DFT results

DFT-r2SCAN gives orthorhombic V2NiCuSi2 (Pmn21) a mean atomic volume of 12.4 Å³/atom.

r2SCAN+rVV10 gives monoclinic MgSb2S4 (C2/m) a mean atomic volume of 24.0 Å³/atom.

r2SCAN+U gives Sr3NiO5 (C2/c) a mean atomic volume of 13.8 Å³/atom.

r2SCAN+rVV10 predicts that tetragonal TeF4 (P41) has a mean atomic volume of 20.8 Å³/atom. Experiment gives TeF4 (P212121) a volume of 16.07 Å³/atom (diffraction).

r2SCAN+rVV10 gives trigonal FeSc2TaS6 (P312) a mean atomic volume of 19.5 Å³/atom.

DFT-r2SCAN gives orthorhombic BaAgZnO3 (Pmm2) a mean atomic volume of 14.8 Å³/atom.

r2SCAN+rVV10 gives La2Y2Te7 (C2/m) (no spin) a mean atomic volume of 31.1 Å³/atom.

DFT-r2SCAN predicts that orthorhombic K4FeTe3 (Pnma) has a mean atomic volume of 41.0 Å³/atom.